CsKPtCl3Br3 (R3m) by GGA-PBE → theoretical density 3.954 g/cm³, average distance from each atom to its closest neighbor 2.684 angstrom, a-axis lattice constant 7.484 angstrom, unit-cell edge length c 18.52 angstrom, mean distance between the potassium site and the 12 closest atoms 3.771 angstrom
NaLaTe2 (R-3m) by GGA-PBEsol → calculated Eg^dir 2.078 eV
3R-MoS2 (R3m), +1.5% biaxial strain in the (0001) plane by SevenNet-l3i5+D3(BJ) (machine-learned potential) → total energy per atom referenced to zero strain 6.326 meV/atom, average in-plane stress (tensile positive) 3.778 GPa
Hf2CoPt3Si4 (C222) by PW91 (remark: doubtful: the smearing may have much effect on the result) → N(E) within ~0.2 eV of EF 0.528 states/eV per atom, spin polarization near EF 12.67 %, largest single-site spin moment (m_max) 0.628 μ_B
alpha-quartz SiO2 (P3221) by r²SCAN (remark: without LO-TO splitting) → highest optical phonon frequency at Γ 1164 1/cm; vs experiment: highest zone-centre phonon 1157 cm⁻¹ (1.5 K, infrared reflectivity fit)
ReSTe (P6_3mc) by PBE+D3(BJ) → atomic volume 19.8 A^3/atom; vs experiment: ReSTe (F-43m): volume 21.19 Å³/atom (diffraction)
SnPtTe4 (P2/m), +1% uniaxial strain along [010] by PBE+D3(BJ) → calculated band gap 0.00 eV
L12 ScIn3 by GGA-PBEsol → N(E) within ~0.2 eV of EF 0.476 states/eV per atom, average band velocity magnitude at EF 6.407 10⁵ m/s